Calculated properties

We ran DFT (PBEsol) on Cu2InAlO4 [C2/m] (ε_biax = +1% in the (001) plane) and found that its longest distance from In to its first shell of neighbours is 2.179 Å and its strain normal to the (001) plane is -0.863 %.
When TaVO5 [Pm] (at p = 1.5 GPa) is calculated with optB88-vdW, the theoretical band gap is 0.70 eV.
We ran DFT-LDA on Ga3PAsSb [P3m1] and found that its formation energy is -0.23 eV/atom.
When AgAlO2 [R3m] is calculated with DFT-LDA, the hole mass (harmonic mean over directions) is 1.151 m_e.
We ran PET-OMat-S (machine-learned potential) on WRu2N3 [P-6m2] and found that its lowest optical phonon at the zone centre (negative if imaginary) is -159.7 cm⁻¹.
When Pb2TiHfO6 [Amm2] (at 6 GPa) is calculated with DFT (PBEsol), the theoretical band gap is 2.25 eV.
We ran DFT (PBE) on TaNb4C5 [R-3m] and found that its lattice constant a is 3.170 Å, its lattice constant c is 38.84 Å, its density is 9.030 g/cm³, its mean distance to the nearest neighbour is 2.238 Å, its shortest distance from C to its first shell of neighbours is 2.231 Å and its longest distance from C to its first shell of neighbours is 2.254 Å.
When BaSnS2 [P2_1/c] (+2% uniaxial deformation along [010]) is calculated with rev-vdW-DF2, the electron effective mass is 0.62 m_e.
We ran HSE06 hybrid DFT on Sb4S3Se3 [P2_1/m] (ε_biax = -1% in the (001) plane) and found that its theoretical band gap is 1.37 eV. As measured, Sb4S3Se3 (alloy, Pnma) has a band gap of 1.33 eV (nanostructure, optical absorption).
We ran DFT (PBE) on LiAlCr4S8 [F-43m] and found that its hole mass (harmonic mean over directions) is 2.289 m_e and its largest spin moment on one atom is 2.910 μB.
When SnSi3Ge4 [I2_12_12_1] is calculated with DFT-LDA (remark: doubtful: it includes the strain energy of another functional's geometry), the energy relative to the P-4m2 order is -7.835 meV/atom.
When a freestanding sheet of WTe2 (in-plane uniaxial ε = -0.8%, ⊥ shortest lattice translation) is calculated with DFT (PBE), the electron affinity is 3.66 eV.
When delta′-NbN [P63/mmc] is calculated with optB86b-vdW, the volume is 10.6 Å³/atom. Experimentally, NbN (P63/mmc) has a volume of 10.55 Å³/atom (diffraction).
When ZrSi5C2Ge4 [Pm] is calculated with PET-MAD-S 1.6 (machine-learned potential), the lowest optical phonon at the zone centre (negative if imaginary) is 64.86 cm⁻¹.
We ran DFT (PBEsol) on IrPtNi6Si8 [Pm] and found that its shortest distance from Pt to its first shell of neighbours is 2.362 Å and its longest distance from Pt to its first shell of neighbours is 2.770 Å.
When In3O4Br [P4/mmm] (at p = 4 GPa) is calculated with SevenNet-l3i5 (machine-learned potential), the volume is 15.4 Å³/atom.
We ran rVV10 on GeScSb3S7 [P3m1] (-3% uniaxial deformation along [0001]) and found that its mean transverse strain is 0.591 %.
We ran DFT (PBEsol) on Cs2CuYBr6 [Fm-3m] (remark: without LO-TO splitting) and found that its highest zone-center phonon is 190 cm-1.
When fcc Ir [Fm-3m] (at 3 GPa) is calculated with DFT (PBEsol), the density of states within about 0.2 eV of the Fermi level is 0.949 states/eV per atom, the mean Fermi velocity is 7.659 10⁵ m/s, the Drude plasma energy (mean over directions) is 10.48 eV and the resistivity times mean free path, ρλ (mean over directions) is 3.732 10⁻¹⁶ Ω m². In experiments on Ir (Fm-3m), the product of resistivity and mean free path is 3.8 10⁻¹⁶ Ω m² (film, 295 K, by Fuchs' model, Fuchs-Sondheimer fit of resistivity against thickness).
We ran LAK on KMnP [P4/nmm] (ε_biax = +3% in the (001) plane) (remark: not the ground state) and found that its density of states within about 0.2 eV of the Fermi level is 0.485 states/eV per atom, its spin polarisation near the Fermi level is 12.93 % and its largest spin moment on one atom is 3.261 μB. Measurements on unstrained KMnP (P4/nmm) find an ordered moment of 3.96 μB (powder, for Mn, 12 K, neutron diffraction).
When HfZrCN [R3m] (-0.8% biaxial strain in the (0001) plane) is calculated with MACE-MPA-0 (machine-learned potential), the energy relative to the unstrained cell is 2.845 meV/atom and the mean in-plane stress, positive in tension is -4.692 GPa.
When CaCu5-type LaCo5 [P6/mmm] is calculated with r2SCAN meta-GGA, the density of states within about 0.2 eV of the Fermi level is 1.333 states/eV per atom, the spin polarisation near the Fermi level is -77.95 % and the largest spin moment on one atom is 1.754 μB. When it is measured, the ordered moment is 1.6 μB (for Co, 293 K, time-of-flight neutron powder diffraction).
When Fe4Pd [I4/mmm] is calculated with PET-OMat-S (machine-learned potential) (remark: without LO-TO splitting), the highest zone-center phonon is 274 cm-1.
We ran HSE06+D3(BJ) on a freestanding sheet of PbSnI6 (+2.4% in-plane biaxial strain) and found that its theoretical smallest direct gap is 1.857 eV.
When Sc3CuS3Te2 [P-62m] is calculated with DFT (PBEsol), the theoretical smallest direct gap is 1.117 eV.
When a sheet of BiSbSe3 is calculated with r2SCAN meta-GGA, the ionization potential is 5.72 eV.
When AlGe2TaO6 [Fm-3m] (at p = 2 GPa) is calculated with DFT (PBE), the volume is 11.5 Å³/atom.
We ran PBE+U on MgGd3Co8 [R3m] and found that its largest spin moment on one atom is 7.100 μB.
When Sr2ZrHfO6 [Amm2] is calculated with MACE-MPA-0 (machine-learned potential), the volume is 14.6 Å³/atom.
We ran r2SCAN meta-GGA on tetragonal perovskite SrRuO3 [I4/mcm] (ε_biax = -1% in the (001) plane) and found that its volume is 12.0 Å³/atom. In the lab, unstrained SrRuO3 (Pnma) shows a volume of 12.08 Å³/atom (diffraction).
We ran PBE+D3(BJ) on Pt2Se3Te [P3m1] and found that its density is 9.840 g/cm³, its mean distance to the nearest neighbour is 2.597 Å, its lattice constant a is 3.634 Å, its lattice constant c is 11.14 Å and its mean distance from the Pt site to its 6 nearest neighbours is 2.604 Å.
When Ruddlesden-Popper Sr2TiO4 [I4/mmm] is calculated with DFT (PBE), the density is 4.900 g/cm³, the mean distance to the nearest neighbour is 2.123 Å, the lattice constant a is 3.921 Å, the lattice constant c is 12.65 Å and the mean distance from the Ti site to its 6 nearest neighbours is 1.974 Å. Experimentally, Sr2TiO4 (I4/mmm) has a density of 4.7 g/cm³ and a = 3.885, c = 12.59 Å (powder diffraction).